Calculated properties

We ran r²SCAN+rVV10 on triclinic Au$_{2}$ReBr$_{6}$ (space group No. 2) and found that its largest local moment is 1.81 μB, its magnetic polarization J is 0.00 T and its energy change from FM to the most stable non-FM ordering is -18 meV per magnetic atom.
When tetragonal K$_{2}$ZnCrF$_{6}$ (space group No. 123) is calculated with r²SCAN+U, the largest local moment is 3.15 μB, the magnetic polarization J is 0.00 T and the energy change from FM to the most stable non-FM ordering is -5 meV per magnetic atom.
When Eu2HCl4 (space group R-3m) is calculated with DFT (r2SCAN), the largest local moment is 6.91 μB, the magnetic polarization J is 0.96 T and the energy change from FM to the most stable non-FM ordering is 1 meV per magnetic atom.
We ran r²SCAN+rVV10 on monoclinic CrPSe$_{3}$ (space group No. 12) and found that its largest local moment is 3.10 μB, its magnetic polarization J is 0.34 T, its absolute spin polarisation at the Fermi level is 39 % and its energy change from FM to the most stable non-FM ordering is 6 meV per magnetic atom.
When monoclinic Fe$_{3}$(OH)Cl$_{5}$ (space group No. 8) is calculated with r²SCAN+rVV10, the largest local moment is 3.42 μB, the magnetic polarization J is 0.00 T and the energy change from FM to the most stable non-FM ordering is -1.2 meV per magnetic atom.
We ran r²SCAN+U on LiCrGe2O6 (space group C2/c) and found that its largest local moment is 2.41 μB, its magnetic polarization J is 0.00 T and its energy change from FM to the most stable non-FM ordering is -5 meV per magnetic atom. Experimentally, LiCrGe2O6 (monoclinic pyroxene, low-temperature, P21/c) has an ordered moment of 2.33 μB (powder, for Cr, neutron diffraction).
When tetragonal Mn$_{3}$Ir$_{5}$P (space group No. 129) is calculated with DFT (r2SCAN), the largest local moment is 3.50 μB, the magnetic polarization J is 0.00 T, the absolute spin polarisation at the Fermi level is 0.0 % and the energy change from FM to the most stable non-FM ordering is -302 meV per magnetic atom.
We ran r²SCAN+U on CuNi3O4 (space group C2/m) (remark: the magnetic order is undecided) and found that its largest local moment is 1.65 μB and its magnetic polarization J is 0.16 T.